{"formula": "RbKAg2Se2", "sg": "P-3m1, trigonal", "xc": "r2SCAN meta-GGA", "volume [Å³ per atom]": 28.5}
{"formula": "SO2", "sg": "Fdd2", "xc": "HSE06 hybrid DFT", "volume [Å³ per atom]": 24.1, "expt.": "SO2 (Aea2): volume 18.45 Å³/atom (143 K, diffraction)"}
{"formula": "layered antiperovskite Na4OI2", "xc": "MS-PBEl", "volume [Å³ per atom]": 26.2, "expt.": "volume 25.03 Å³/atom (diffraction)"}
{"formula": "TiCuAl4", "sg": "Amm2, orthorhombic", "xc": "DFT-LDA", "volume [Å³ per atom]": 14.4}
{"formula": "rock-salt ZrC", "sg": "Fm-3m, cubic", "case": "-1.5% biaxial strain in the (110) plane", "xc": "HSE06 hybrid DFT", "volume [Å³ per atom]": 12.6, "expt.": "unstrained ZrC (Fm-3m): volume 12.98 Å³/atom (298 K, diffraction)"}
{"formula": "BeCd4SeTe4", "sg": "R3m", "xc": "PET-OMAD-S+D3(BJ) (machine-learned potential)", "volume [Å³ per atom]": 29.4}
{"formula": "Ga7NP3Sb3", "sg": "R3m, rhombohedral", "xc": "PET-OMat-S (machine-learned potential)", "volume [Å³ per atom]": 23.3}
{"formula": "InAl2NAs2", "sg": "I-4m2", "xc": "DFT (PBEsol)", "volume [Å³ per atom]": 19.0}
{"formula": "CdMnS2", "sg": "Pmm2, orthorhombic", "xc": "PBE0", "remark": "not the ground state", "volume [Å³ per atom]": 24.0}
{"formula": "Rb2CsNbO4", "sg": "I-42m, tetragonal", "xc": "HSE06 hybrid DFT", "volume [Å³ per atom]": 25.3}
{"formula": "CuAu-I ordered InGaAs2", "case": "+1% uniaxial strain along [001]", "xc": "DFT (PBEsol)", "volume [Å³ per atom]": 25.5}
{"formula": "Sn3S2Se4", "sg": "P3m1, trigonal", "xc": "r2SCAN+rVV10", "volume [Å³ per atom]": 25.2}
{"formula": "BaPtP", "sg": "P-6m2", "xc": "r2SCAN meta-GGA", "volume [Å³ per atom]": 24.2}
{"formula": "Sr3PbSe4", "sg": "P4/mmm", "xc": "SevenNet-0+D3(BJ) (machine-learned potential)", "volume [Å³ per atom]": 29.8}
{"formula": "LuAg2GaS4", "sg": "I-4", "xc": "r2SCAN meta-GGA", "volume [Å³ per atom]": 23.6}
{"formula": "Ag2SnH6", "sg": "P-3m1, trigonal", "xc": "r2SCAN+SOC", "volume [Å³ per atom]": 13.6}
{"formula": "NbVW2", "sg": "F-43m, cubic", "xc": "rSCAN", "volume [Å³ per atom]": 15.7}
{"formula": "Ni6Ga4AlIn", "sg": "I4/mmm, tetragonal", "xc": "optB86b-vdW", "volume [Å³ per atom]": 12.6}
{"formula": "CoAuIn3", "sg": "P3m1, trigonal", "case": "at 9 GPa", "xc": "DFT (PBEsol)", "volume [Å³ per atom]": 17.9}
{"formula": "HfSn3Zr4N2", "sg": "Fmmm, orthorhombic", "xc": "HSE06 hybrid DFT", "volume [Å³ per atom]": 19.3}
{"formula": "PbTa2O6", "sg": "P4/mmm, tetragonal", "case": "+2.25% uniaxial strain along [001]", "xc": "r2SCAN meta-GGA", "volume [Å³ per atom]": 14.0}
{"formula": "Zr2Cr3Ir", "sg": "R-3m, rhombohedral", "xc": "r2SCAN+rVV10", "volume [Å³ per atom]": 15.2}
{"formula": "ZrNbTi2Ge2", "sg": "I4mm, tetragonal", "xc": "PET-OMat-S (machine-learned potential)", "volume [Å³ per atom]": 17.3}
{"formula": "Ge4TeSe7", "sg": "P3m1, trigonal", "xc": "MACE-MPA-0 (machine-learned potential)", "volume [Å³ per atom]": 24.9}
{"formula": "rhombohedral Bi2Se3", "sg": "R-3m, rhombohedral", "case": "-1.2% uniaxial strain along [11-20]", "xc": "GFN1-xTB (tight binding)", "volume [Å³ per atom]": 25.6, "expt.": "unstrained Bi2Se3 (R-3m): volume 28.38 Å³/atom (diffraction)"}
{"formula": "BaZnGa3", "sg": "I4mm, tetragonal", "xc": "DFT-LDA", "volume [Å³ per atom]": 20.6}
{"formula": "In4Ga3P3As4", "sg": "R3m, rhombohedral", "case": "-1.5% uniaxial strain along [0001]", "xc": "r2SCAN meta-GGA", "volume [Å³ per atom]": 24.7}
{"formula": "Sc2ZrN3", "sg": "Immm, orthorhombic", "xc": "DFT-LDA", "volume [Å³ per atom]": 11.1}
{"formula": "CuSn4", "sg": "Ccce, orthorhombic", "case": "+2% uniaxial strain along [010]", "xc": "HISS", "volume [Å³ per atom]": 24.0}
{"formula": "GaAl2BP4", "sg": "P3m1", "case": "+1.5% biaxial strain in the (0001) plane", "xc": "DFT (PBEsol)", "volume [Å³ per atom]": 18.5}
{"formula": "CuAg2C3N3S3", "sg": "Cm, monoclinic", "case": "+2.4% biaxial strain in the (001) plane", "xc": "PET-OMAD-S (machine-learned potential)", "volume [Å³ per atom]": 20.5}
{"formula": "chalcopyrite MgSiAs2", "sg": "I-42d", "case": "+1.5% biaxial strain in the (001) plane", "xc": "SevenNet-l3i5+D3(BJ) (machine-learned potential)", "volume [Å³ per atom]": 23.2}